First-principles data

## KBaI3 [Cmcm]
DFT (PBEsol) results
m<sub>e</sub>*: 0.72 m_e

## GeSi<sub>10</sub>C [P3m1], biaxially strained by -1% in the (0001) plane
LAK results
computed bandgap: 0.00 eV

## Li<sub>2</sub>TlI<sub>3</sub> [P-4m2], at 3 GPa
r2SCAN meta-GGA results
static ε<sub>r</sub>: 10.0

## Pb<sub>5</sub>Si<sub>2</sub>C [P3m1]
SevenNet-0 (machine-learned potential) results
formation energy from the elements: 0.59 eV atom⁻¹

## rock salt ZnSe, biaxially strained by +2% in the (001) plane
PET-OMat-S (machine-learned potential) results
remark: without LO-TO splitting
maximum zone-center phonon frequency (no LO-TO splitting): 77 1/cm
experiment: unstrained ZnSe (zinc blende, F-43m): highest zone-centre phonon = 205 cm⁻¹ (powder, 300 K, Raman scattering)

## ZnPbP<sub>2</sub> [I-42d]
DFT-LDA results
elastic tensor component C<sub>44</sub>: 52.44 GPa
highest zone-center phonon frequency of the computed cell: 351.1 1/cm
ν<sub>H</sub>: 0.264
polycrystalline longitudinal elastic wave velocity v<sub>l</sub>: 4.496 km/s
polycrystalline shear wave velocity: 2.547 km/s
Debye temperature derived from elastic moduli: 298.5 K

## BeZn<sub>4</sub>Se<sub>3</sub>Te<sub>2</sub> [Imm2]
MACE-MPA-0 (machine-learned potential) results
mean atomic volume: 24.7 A^3/atom

## Na<sub>2</sub>LiInBr<sub>2</sub>Cl<sub>4</sub> [P1], +1.6% [100] uniaxial strain
r2SCAN meta-GGA results
longest Br bond length in the first coordination shell: 3.058 angstrom
avg. transverse strain ε<sub>T</sub>: -0.446 %

## CdMgS<sub>2</sub> [Pmn2<sub>1</sub>], +1.2% [001] uniaxial strain
r²SCAN+D3(BJ)-ATM results
static ε<sub>r</sub>: 7.4

## TaNbCo<sub>2</sub>Ge<sub>2</sub> [P-4m2]
DFT (PBEsol) results
highest zone-center phonon frequency of the computed cell: 314.8 1/cm

## Al<sub>2</sub>CS [P-4m2], at 1.5 GPa
M11 results
computed smallest valence-to-conduction band gap at the same k-point: 7.183 eV

## HfB [Cmcm]
HSEsol+SOC results
computed bandgap: 0.00 eV
experiment: HfB (cubic, Fm-3m): band gap = 0 eV (a metal, no gap)

## wurtzite GaP [P63mc], +1.5% biaxial strain in the (11-20) plane
GFN1-xTB (tight binding) results
strain energy: 4.416 meV per atom
half-trace of the in-plane stress tensor (compression negative): 2.070 GPa

## KMg2GaO4 [I-42m]
DFT (PBEsol) results
remark: without LO-TO splitting
maximum zone-center phonon frequency (no LO-TO splitting): 618 1/cm

## NaZnAsO<sub>4</sub> [I-4], +1% [100] uniaxial strain
DFT-LDA results
computed bandgap: 2.93 eV

## Li<sub>2</sub>TaBiO<sub>6</sub> [R3]
DFT (PBEsol) results
static ε<sub>r</sub>: 30.9

## CaMgScAg<sub>3</sub> [I4/mmm]
HSE06 hybrid DFT results
electronic DOS in a window of about ±0.4 eV centered on the Fermi energy: 0.468 states/eV per atom
mixing energy relative to Ca<sub>2</sub>ScAg<sub>3</sub> and Mg<sub>2</sub>ScAg<sub>3</sub> in the P4/mmm structure: 14.24 meV per atom

## ScPd<sub>2</sub>Ag [P4/mmm]
HSE06 hybrid DFT results
formation energy from the elements: -0.81 eV atom⁻¹

## SrO<sub>2</sub> [Cmcm]
DFT (PBEsol) results
remark: without LO-TO splitting
maximum zone-center phonon frequency (no LO-TO splitting): 900 1/cm
experiment: SrO2 (I4/mmm): highest zone-centre phonon = 865 cm⁻¹ (powder, Raman)

## Zr2Cu3 [P4/nmm]
DFT (PBEsol) results
mean atomic volume: 15.7 A^3/atom

## CdNiC<sub>2</sub>O<sub>6</sub> [R-3], biaxially strained by +1% in the (0001) plane
DFT (PBEsol) results
magnetic moment per atom: 0.20 Bohr magnetons per atom

## Cd<sub>3</sub>HgS<sub>3</sub>Te [R3m]
LC-ωPBE results
remark: without LO-TO splitting
maximum zone-center phonon frequency (no LO-TO splitting): 289 1/cm

## CoPt<sub>2</sub>Sn [P4/mmm]
DFT (PBEsol) results
remark: not the ground state
mean atomic volume: 14.9 A^3/atom

## Li<sub>5</sub>AuCu<sub>4</sub> [Cmmm]
DFT (PBEsol) results
lowest zone-center optical phonon frequency (negative if imaginary): 55.17 1/cm

## ZrTi<sub>5</sub>Zn<sub>2</sub>In<sub>4</sub> [I4mm]
DFT-LDA results
electronic DOS in a window of about ±0.4 eV centered on the Fermi energy: 0.942 states/eV per atom

## CaY<sub>2</sub>P [R-3m]
r2SCAN meta-GGA results
lattice parameter a: 3.925 angstrom
cell length c: 28.79 angstrom
ρ: 3.228 g/cm3
average nearest-neighbor distance ⟨d<sub>NN</sub>⟩: 3.042 angstrom

## Al2GaB2P5 [Cm], +1.5% uniaxial strain along [010]
HSE06 hybrid DFT results
lattice parameter a: 19.02 angstrom
lattice parameter b: 3.614 angstrom
cell length c: 5.036 angstrom
ρ: 2.986 g/cm3
average nearest-neighbor distance ⟨d<sub>NN</sub>⟩: 2.118 angstrom
smallest first-neighbour distance of gallium: 2.311 angstrom

## K<sub>6</sub>Zn<sub>3</sub>O [C2/m]
DFT (PBEsol) results
electronic DOS in a window of about ±0.2 eV centered on the Fermi energy: 0.441 states/eV per atom

## La2NbAsO8 [I-4m2], +1% biaxial strain in the (100) plane
revM11 results
computed bandgap: 11.53 eV

## TaPdGeSi [Pmn2<sub>1</sub>]
DFT (PBEsol) results
Debye temperature derived from elastic moduli: 293.4 K

## La4YLiS8 [I-4]
r2SCAN meta-GGA results
formation energy from the elements: -2.39 eV atom⁻¹

## Zr<sub>2</sub>SbS [R3m]
BLYP results
remark: doubtful: it includes the strain energy of another functional's geometry
formation energy from the elements: -0.98 eV atom⁻¹